Formula & Symmetry & Theory & Remark & Result & measured \\
\hline
hexagonal PtPb & - & revTPSS & - & length of lattice vector a 4.300 Å; unit cell dimension c 5.475 Å & a = 4.258, c = 5.467 Å (anti-NiAs type, 298 K) \\
rock salt UN & - & optB88-vdW & - & length of lattice vector a 4.879 Å & a = 4.89 Å \\
delafossite CuInO$_2$ & R$\bar{3}$m, rhombohedral & r²SCAN & - & length of lattice vector a 3.307 Å; unit cell dimension c 17.317 Å & a = 3.292, c = 17.388 Å (delafossite) \\
D024 HfPd$_3$ & P6$_3$/mmc, hexagonal & BEEF-vdW & - & length of lattice vector a 5.696 Å; unit cell dimension c 9.352 Å & a = 5.595, c = 9.192 Å (diffraction) \\
europium oxide (EuO) & Fm$\bar{3}$m, cubic & PBE0 & - & length of lattice vector a 5.124 Å & a = 5.141 Å (rock salt, undoped, insulating) \\
lawrencite (FeCl$_2$) & - & HSE06+D3 & D3 may have made this false & length of lattice vector a 3.559 Å; unit cell dimension c 17.224 Å & a = 3.593, c = 17.58 Å (lawrencite, 298 K, X-ray diffraction) \\
D022 TaAl$_3$ & - & r²SCAN-L & - & length of lattice vector a 3.832 Å; unit cell dimension c 8.491 Å & a = 3.842, c = 8.553 Å (diffraction) \\
B2 MgAg & Pm$\bar{3}$m, cubic & r²SCAN & - & length of lattice vector a 3.304 Å & a = 3.31 Å (β, cP2) \\
ScOs2 & P63/mmc & optB88-vdW & - & length of lattice vector a 5.218 Å; unit cell dimension c 8.521 Å & a = 5.188, c = 8.505 Å (MgZn2 type (C14)) \\
KV4O10 & Cmcm & vdW-DF3-opt2 & - & length of lattice vector a 3.665 Å; lattice constant b 11.398 Å; unit cell dimension c 18.822 Å & a = 3.678, b = 11.612, c = 18.633 Å (diffraction, on the paper's own axes) \\
Nd10OSe14 & I41/acd & HSE06 & - & length of lattice vector a 15.683 Å; unit cell dimension c 20.745 Å & a = 15.598, c = 20.629 Å (293 K, diffraction) \\
MoPt & Pmma & OFR2 & - & length of lattice vector a 4.460 Å; lattice constant b 2.723 Å; unit cell dimension c 4.925 Å & a = 4.475, b = 2.729, c = 4.914 Å (on the paper's own axes) \\